Calculated properties

When the (100) surface of HfZrC (C2/m) is calculated with DFT-r2SCAN, the surface energy is 1.72 J/m².

When FePd6Au (P4/mmm) is calculated with PBEsol+DMFT at 600 K with a fixed double counting, paramagnetic, the paramagnet's gap by DMFT is 0.0 eV, the largest instantaneous local moment along one axis by DMFT is 3.23 μB and the lasting local moment by DMFT is 3.12 μB.

We ran DFT-r2SCAN on antifluorite Rb2Te (Fm-3m) and found that its density is 3.17 g/cm³, its energy above competing phases is -168 meV/atom and its cohesive energy is 2.46 eV/atom. In experiments on Rb2Te (phase not stated), the density is 3.62 g/cm³ (pycnometric).

When Y2MnRu3 (10-11) (P63/mmc) is calculated with DFT-r2SCAN, the surface energy is 1.84 J/m².

When FeUO4 (Pbcn) is calculated with DFT-r2SCAN, the computed band gap is 0.75 eV.

We ran DFT-r2SCAN on Sr2OsH6 (Fm-3m) and found that its bulk modulus is 54 GPa.

When Cu3AsS4 (P-43m) is calculated with DFT-r2SCAN, the shear modulus is 31 GPa and the Young's modulus is 83 GPa. Measurements on Cu3AsS4 (phase not stated) find a shear modulus of 47.5 GPa (298 K, ultrasound) and a Young's modulus of 132 GPa (298 K).

We ran DFT-r2SCAN on Hf2Mn3Ge (21-30) (P63/mmc) and found that its surface energy is 1.94 J/m².

When Al4SiC4 (Pnma) is calculated with diffusion Monte Carlo on cohesion (with LDA's fixed nodes), the cohesive energy by diffusion Monte Carlo is 5.67 eV per atom.

We ran derived from r2SCAN and from the RPA on formation and cohesion (on r2SCAN's orbitals) on Sc2Ni6B (Fm-3m) and found that its heat of formation per volume by the RPA is 6.07 kJ/cm³.

We ran r2SCAN+DMFT at 600 K with a fixed double counting on Fe5Ga3Ge2 (Cmcm) and found that its magnetic ions' share of the states at the poorer edge of the gap by DMFT, taken as 0 if there is no gap or a wide band sets it is 0.00 % and its mean lasting moment of the Fe atoms by DMFT is 1.13 μB.

When HfVMo (013) (Imma) is calculated with DFT-r2SCAN, the surface energy is 2.63 J/m².

When B1 PbS (100) is calculated with r2SCAN+rVV10, the surface energy is 0.39 J/m².

We ran DFT-PBEsol on MnIr4 (I4/m) and found that its magnetic moment is 0.00 μB per atom.

We ran DFT-r2SCAN on the (20-21) surface of Hf6NiAl2 (P-62m) (no spin) and found that its surface energy is 2.10 J/m².

When Cd2Sn2AsP3 (C2) is calculated with G₀W₀@r2SCAN (with r2SCAN's spin-orbit coupling added), the computed least direct gap by G0W0 with spin-orbit coupling is 0.84 eV and the computed excess of the least direct gap over the band gap by G0W0 with spin-orbit coupling is 0.00 eV.

When Th2C2Sb (C2/c) is calculated with DFT-r2SCAN, the density is 9.09 g/cm³, the energy above competing phases is -54 meV/atom, the cohesive energy is 6.66 eV/atom and the states at Fermi level is 0.19 per eV per atom.

When GaAlO3 (R32) is calculated with G0W0 with the Bethe-Salpeter equation (from r2SCAN) (remark: estimated for the indirect exciton, with the direct one at 6.85 eV), the computed optical gap by G0W0 and the Bethe-Salpeter equation is 6.69 eV. Measurements on GaAlO3 (alloy, R-3c) find a band gap of 6.45 eV (film, XPS energy-loss onset).

We ran diffusion Monte Carlo on cohesion (with LDA's fixed nodes, against r2SCAN+rVV10) on Ba2CaI6 (P21/c) and found that its correction by diffusion Monte Carlo to the cohesive energy is -0.19 eV per atom.

When Ba2CdS3 (Pnma) is calculated with r2SCAN+rVV10, the density is 4.79 g/cm³, the energy above competing phases is -28 meV/atom and the cohesive energy is 4.42 eV/atom.

We ran DFT-r2SCAN on ordered Ga0.25Al1.75O3 (R-3) and found that its bulk modulus is 254 GPa.

We ran the RPA on formation and cohesion (on r2SCAN's orbitals) on epsilon-TiO (remark: from hcp Ti) and found that its formation energy by the RPA is -2.71 eV per atom. Measurements on TiO (cubic, Fm-3m) find a formation enthalpy of -519.7 kJ/mol, or -2.693 eV/atom (298 K).

When CdSnGeAsP (P1) is calculated with DFT-HSE06 (remark: without spin-orbit coupling), the computed band gap is 0.06 eV.

When the (021) surface of LiSi2P3 (Cc) is calculated with DFT-r2SCAN, the surface energy is 0.79 J/m².

When HfGe2O6 (11-1) (C2/c) is calculated with DFT-r2SCAN, the ionization energy is 7.96 eV.

When C6H6O8N4 (P21/c) is calculated with DFT-HSE06, the computed band gap is 5.93 eV.

We ran DFT-PBEsol on CrO(PO4) (P4/n) and found that its magnetisation μ0M in PBEsol is 0.15 T.

When MgPt2Ge (P63/mmc) is calculated with r2SCAN+rVV10, the magnetic moment is 0.00 μB per atom.

When body-centered cubic Ta (310) is calculated with DFT-r2SCAN, the work function is 3.84 eV. In the lab, Ta (Im-3m) shows a work function of 4.07 eV (thermionic emission).

We ran PBEsol+DMFT at 600 K with a fixed double counting, paramagnetic on Ta2C (Pbcn) and found that its paramagnet's gap by DMFT is 0.0 eV, its mass enhancement by DMFT is 1.06, its electronic heat capacity coefficient γ by DMFT, per formula unit is 2.3 mJ/(mol K²), its largest instantaneous local moment along one axis by DMFT is 1.65 μB and its paramagnet's largest lasting local moment along one axis by DMFT is 0.00 μB. In the lab, Ta2C (hexagonal L'3 type, P63/mmc) shows a band gap of 0 eV (a metal, no gap).

We ran DFT-r2SCAN on TlAsO2 (310) (Cc) and found that its surface energy is 0.16 J/m².

When orthorhombic perovskite CaZrO3 is calculated with DFT-r2SCAN, the bulk modulus is 163 GPa. Experiment gives it a bulk modulus of 154 GPa (GdFeO3-type perovskite, isothermal, from high-pressure compression).